Computed values

According to HSE06@PBE, potassium on the rubidium site in RbYS2 [No. 166] (1 in every 7 substituted) has a theoretical widest gap near the Fermi level of 3.387 eV and a theoretical gap between filled and empty levels of 3.387 eV. As measured, RbYS2 (R-3m) has a band gap of 4.04 eV (doped, band edge in photoluminescence excitation).
At the DFT-HSE06 level, the (11-20) surface of In2GaPSb2 [P3m1] (4.4 Å film) shows a theoretical band gap of 1.89 eV.
At the DFT-PBEsol level, the (010) orthorhombic HfCo₆Zn₅ surface [Cmmm, No. 65] (12.2 Å film) shows a density of states within about 0.2 eV of the Fermi level of 1.319 states/eV per atom.
At the DFT-HSE06 level, the (100) surface of Zr2Ta2WC5 [C2/m] (4.6 Å film) shows a theoretical band gap of 0.00 eV.
At the PET-OMAD-S (machine-learned potential) level, La5Se4S [I4/mmm] shows a shear modulus (Hill average) of 18.62 GPa, a Young's modulus (Hill average) of 51.83 GPa, an elastic constant C11 of 104.6 GPa, an elastic constant C12 of 98.73 GPa, an elastic constant C13 of 32.22 GPa and an elastic constant C33 of 182.9 GPa.
At the MS1 level, CdI2-type nickel dioxide shows a theoretical widest gap near the Fermi level of 1.579 eV and a theoretical gap between filled and empty levels of 1.579 eV.
At the PBEsol+DMFT level, orthorhombic Al₄Co₄Ni₄CuAg₃ [Immm, No. 71] shows a theoretical band gap of 0.00 eV.
According to DFT-r2SCAN, the (100) surface of LaScRhSi2 [I-4m2] (6.2 Å film) has a surface energy of 1.65 J/m2.